{"compound": "Ca2PbF6 (10-10) surface", "space_group": "P-3m1, #164", "system": "7.0-Å-thick slab", "method": "PBE0@PBE", "VBM depth below vacuum [eV]": 8.50}
{"compound": "Mo2S2SeTe", "space_group": "Cm", "method": "PET-OMat-S+D3(BJ) (machine-learned potential)", "frequency of the lowest Γ-point optical mode (negative values denote imaginary frequencies) [cm⁻¹]": 109.6}
{"compound": "Mg3CdZn2S6", "space_group": "C2", "method": "PBEsol", "crystal density [g/cm³]": 3.239, "average nearest-neighbor distance [angstrom]": 2.395, "a-axis lattice constant [angstrom]": 5.558, "cell length b [angstrom]": 16.87, "lattice parameter c [angstrom]": 5.558, "angle between the a and c axes of the conventional cell [deg]": 90.02}
{"compound": "ZrTe2", "space_group": "P-3m1, #164", "system": "two-dimensional (2D) nanosheet, 3-layer-thick film", "method": "LDA+SOC", "D(E) averaged from about 0.2 eV below to about 0.2 eV above EF [states/eV per atom]": 0.361}
{"compound": "ThSbTe", "space_group": "P4/nmm, #129", "system": "neutral Te_Th defect, periodic cell with 24 atoms", "method": "r2SCAN", "mean outward NN displacement Δr around the defect [angstrom]": 0.084, "largest displacement magnitude among host-lattice atoms [angstrom]": 0.151}
{"compound": "HfMoN2 (11-20) surface", "space_group": "P-6m2, #187", "system": "8.9-Å-thick slab", "method": "r2SCAN", "D(E) averaged from about 0.2 eV below to about 0.2 eV above EF [states/eV per atom]": 0.581}
{"compound": "Ti5Co", "space_group": "R-3m, #166", "method": "PBE", "remark": "doubtful: the cell and its end members may not have kept one structure", "ΔH_mix from the P63/mmc end members Ti and Co [meV per atom]": -99.17}
{"compound": "ordered Ta0.5Nb0.5P", "space_group": "Cm, #8", "method": "PBE", "shortest nearest-neighbor distance [angstrom]": 2.536}
{"compound": "ordered Na0.75Li0.25I", "space_group": "P-43m, #215", "system": "neutral V_Li defect, periodic cell with 32 atoms", "method": "r2SCAN", "total spin moment per cell [μB]": 1, "largest single-site spin moment (m_max) [μB]": 0.126}
{"compound": "InSb", "system": "(110) surface slab, approx. thickness 9 Å, As instead of the outermost Sb", "method": "HSE06@PBE", "CBM depth below vacuum [eV]": 4.05}
{"compound": "Ca2CuO3 (0 0 1) surface", "space_group": "Immm, #71", "system": "12.0-Å-thick slab", "method": "PBEsol", "surface energy γ [J/m²]": 0.85}
{"compound": "sulvanite-type Cu3TaS4", "system": "Co_Cu defect, 1/12 substitution", "method": "PBEsol", "energy of substitution [eV]": 0.69}
{"compound": "GaAs (1 1 0) surface", "system": "18.3-Å-thick slab", "method": "PBE+D3(BJ)", "VBM depth below vacuum [eV]": 4.88, "expt.": "ionisation energy 5.56 eV (single crystal, (110) face, cleaved surface, photoelectric yield)"}
{"compound": "ordered Ga0.75Al0.25N", "space_group": "P3m1, #156", "method": "PBE0@PBE", "computed lowest direct band-gap energy E_dir [eV]": 4.337, "expt.": "Ga0.75Al0.25N (alloy, P63mc): band gap 3.95 eV (film, 106 nm, 300 K, spectroscopic ellipsometry)"}
{"compound": "TiS2", "system": "Al_Ti defect in a sheet, 25% Al doping", "method": "LDA", "remark": "doubtful", "D(E) averaged from about 0.4 eV below to about 0.4 eV above EF [states/eV per atom]": 0.233}
{"compound": "CrFe2Al", "space_group": "Fm-3m, #225", "method": "PBEsol", "a-axis lattice constant [angstrom]": 5.597, "expt.": "a = 5.784 Å (powder, synchrotron XRD)"}
{"compound": "GeO", "space_group": "P4/nmm, #129", "system": "two-dimensional (2D) nanosheet, 2-layer-thick film", "method": "rev-vdW-DF2", "VBM depth below vacuum [eV]": 5.19}
{"compound": "Ge2CO2", "space_group": "I-4m2, #119", "system": "two-dimensional (2D) nanosheet, 2-layer-thick film", "method": "PBE0@PBE", "computed lowest direct band-gap energy E_dir [eV]": 3.730}
{"compound": "Na3SbO4", "space_group": "P2/c", "system": "N substituting for O (5-fold site), 6.25% N", "method": "PBE+D3", "total spin moment per cell [μB]": 1, "largest single-site spin moment (m_max) [μB]": 0.641}
{"compound": "ordered Hg0.75Zn0.25Se0.5Te0.5", "space_group": "P1, #1", "system": "neutral V_Hg defect (next to 1 Se and 3 Te), 32 atoms per supercell, pure elements as reference", "method": "LAK", "remark": "doubtful: it includes the strain energy of another functional's geometry", "formation enthalpy [eV]": 0.72}
{"compound": "KFeSe2", "space_group": "C2/c, #15", "system": "Co_Fe defect, 1/8 substitution", "method": "PBEsol", "total spin moment per cell [μB]": 1, "largest single-site spin moment (m_max) [μB]": 2.617}
{"compound": "CuRu3 (1 1 1) surface", "space_group": "Pm-3m, #221", "system": "8.6-Å-thick slab", "method": "vdW-DF-cx", "work function φ [eV]": 4.98}
{"compound": "AgTcO4 (0 0 1) surface", "space_group": "I41/a, #88", "system": "11.1-Å-thick slab", "method": "SevenNet-l3i5 (machine-learned potential)", "surface energy γ [J/m²]": 0.10}
{"compound": "ordered Ga0.2Al0.8P0.2As0.8", "space_group": "R3m, #160", "method": "PBEsol0", "computed band gap [eV]": 2.54}